DFT results

With PBEsol, we obtain for rhombohedral ScPt2Zn2Ga2 (R-3m) a C33 of 212.6 GPa, a C44 of 21.33 GPa, a polycrystalline Poisson's ratio ν (Hill average) of 0.368, a longitudinal wave velocity of the polycrystalline aggregate of 4.255 km s⁻¹, a speed of sound (shear waves, polycrystal) of 1.944 km s⁻¹ and a Debye temperature ΘD from the average sound velocity of 259.1 K.
Calculations on rhombohedral ZrOs (R-3m) with PET-OMAD-S (machine-learned potential) yield a Hill shear modulus of 93.56 GPa, a Young's modulus E in the Hill approximation of 243.7 GPa, a C11 of 348.6 GPa, a C12 of 134.1 GPa, a C44 of 85.39 GPa and a highest zone-center phonon frequency of the computed cell of 220.7 cm-1.
Calculations on tetragonal Mo2ZrCN2 (I4/mmm) with HLE17 yield a DOS within ~0.4 eV of EF of 0.588 states/eV per atom.
With HSE06, we obtain for hexagonal NbCu2 (P6/mmm) (using the NbAu2 cell parameters) a calculated energy band gap of 0.00 eV.
Calculations on InCuSb (F-43m) with PBEsol yield a lowest Γ-point phonon frequency excluding acoustic modes (imaginary reported as negative) of 108.2 cm-1 and an electron mean free path λ (300 K) of 9.430 nm.
With PET-OMat-S (machine-learned potential), we obtain for tetragonal Ti5Ni3 (P4/mmm) a lowest Γ-point phonon frequency excluding acoustic modes (imaginary reported as negative) of 82.15 cm-1.
With PET-OMAD-S (machine-learned potential), we obtain for CaAl2Se4 (I422) a cell volume per atom of 24.3 Å³/atom.
Calculations on orthorhombic Rb2K2SeS (Pmn21) ((010) in-plane biaxial strain of +0.5%) with PET-OMat-S (machine-learned potential) yield an E_strained − E_unstrained of 0.209 meV per atom and an average of the two in-plane principal stresses (tension taken as positive) of 0.178 GPa.
Calculations on orthorhombic TaW3 (Cmcm) with r²SCAN yield a length of lattice vector a of 6.395 Å, a b of 9.045 Å, a lattice parameter c of 4.515 Å, a theoretical density of 18.63 g cm⁻³ and a mean nearest-neighbor separation of 2.759 Å.
Calculations on Zn2ScGa3O8 (R-3m) with PBEsol yield a formation energy per atom of -2.12 eV atom⁻¹.
With r²SCAN, we obtain for monoclinic ScGa2AlN4 (P2/m) (remark: without LO-TO splitting) a highest-frequency Γ mode without LO–TO splitting of 727 cm-1.
Calculations on TaAu (P4/nmm) (+2.4% uniaxial strain along [100], other dimensions held) with HSE06 yield a calculated energy band gap of 0.00 eV.
Calculations on rhombohedral ordered AlAs0.4P0.6 (R3m) ((0001) in-plane biaxial strain of +0.75%) with r²SCAN yield a length of lattice vector a of 3.959 Å, a lattice parameter c of 47.96 Å, a theoretical density of 2.890 g cm⁻³, a mean nearest-neighbor separation of 2.397 Å, a minimum first-shell coordination distance d_min of Al of 2.374 Å and a maximum first-shell bond length around aluminum of 2.456 Å.
With HSE06, we obtain for tetragonal Mg4SSe2Te (P-4m2) ([110] axis strained uniaxially by +1.6%) a calculated lowest direct band-gap energy E_dir of 3.028 eV.
With MACE-MPA-0 (machine-learned potential), we obtain for orthorhombic ordered Co2Si0.5Ge0.5 (Imma) (using the Pd4SiGe cell parameters) (remark: without LO-TO splitting) a highest-frequency Γ mode without LO–TO splitting of 292 cm-1.
Calculations on orthorhombic BaNi2Si (Pmmn) with HSE06 yield a DOS within ~0.2 eV of EF of 0.299 states/eV per atom, a Hill shear modulus of 21.90 GPa, a Young's modulus E in the Hill approximation of 59.21 GPa, a polycrystalline Poisson's ratio ν (Hill average) of 0.352, a longitudinal wave velocity of the polycrystalline aggregate of 4.010 km s⁻¹ and a speed of sound (shear waves, polycrystal) of 1.916 km s⁻¹.
Calculations on hexagonal Sc3AuIn2Al3 (P-62m) with PBEsol yield an electrical resistivity at 300 K of 40.7 μΩ cm.
Calculations on monoclinic SnPtS2Te2 (P2/m) (-3.6% axial strain along [100] at fixed cross-section) with rVV10 (remark: doubtful: it relaxed to a cell whose proportions differ from the given one's by over 8%; without LO-TO splitting) yield a highest-frequency Γ mode without LO–TO splitting of 276 cm-1.
With PBEsol, we obtain for cubic perovskite SrSiO3 ([110] axis strained uniaxially by -2.4%) a lowest Γ-point phonon frequency excluding acoustic modes (imaginary reported as negative) of 241.9 cm-1, a direction-averaged lattice contribution to the thermal conductivity at 300 K of 17.54 W m-1 K-1 and a direction-averaged lattice contribution to the thermal conductivity at 300 K with every element isotopically pure of 17.65 W m-1 K-1.
With HSE06, we obtain for cubic ordered Rb0.5K0.5Br (Fm-3m) (using the RbKCl2 cell parameters) (remark: without LO-TO splitting) a highest-frequency Γ mode without LO–TO splitting of 112 cm-1.
Calculations on tetragonal ScHfCuZn (P4mm) with LDA (VWN) yield a calculated energy band gap of 0.00 eV.
Measurements on Ba3SrTa2O9 (P63/mmc) find a volume of 16.34 Å³/atom (diffraction). With SevenNet-0 (machine-learned potential), we obtain for trigonal Ba3SrTa2O9 (P-3m1) a cell volume per atom of 16.1 Å³/atom.
Calculations on monoclinic MgGa4O7 (C2/c) with PBEsol yield a speed of sound (shear waves, polycrystal) of 3.054 km s⁻¹ and a Debye temperature ΘD from the average sound velocity of 441.9 K.
With HSE06, we obtain for orthorhombic KCaI2Br (Cmcm) a calculated energy band gap of 4.86 eV.
With PET-MAD-S 1.6 (machine-learned potential), we obtain for TiPd4 (I4/m) a lowest Γ-point phonon frequency excluding acoustic modes (imaginary reported as negative) of 115.9 cm-1.
Calculations on Pb2CdSSe2 (Imm2) with PBEsol (remark: doubtful: the gap is so narrow that the bands may be inverted) yield an average electron effective mass of 0.17 mₑ.
With RPA@r²SCAN, we obtain for Ca2Au2AsP (Cm) a ΔH_mix relative to CaAuAs (P-6m2) and CaAuP (P-6m2) of 4.986 meV per atom.
Calculations on YScN2 (C2/m) with r²SCAN+SOC yield a formation energy per atom of -2.01 eV atom⁻¹.
Calculations on rhombohedral Ba3PtAu2As3 (R32) with LDA yield a DOS within ~0.2 eV of EF of 0.215 states/eV per atom.
With r²SCAN, we obtain for hexagonal Mo2GeN (P63/mmc) a cell volume per atom of 12.7 Å³/atom.
With r²SCAN, we obtain for trigonal KLiCdO2 (P3m1) an average electron effective mass of 0.34 mₑ.
Calculations on rhombohedral CaYB2O6 (R-3) with HISS yield a C44 of 44.91 GPa, a polycrystalline Poisson's ratio ν (Hill average) of 0.321, a longitudinal wave velocity of the polycrystalline aggregate of 6.885 km s⁻¹, a speed of sound (shear waves, polycrystal) of 3.537 km s⁻¹ and a Debye temperature ΘD from the average sound velocity of 511.7 K.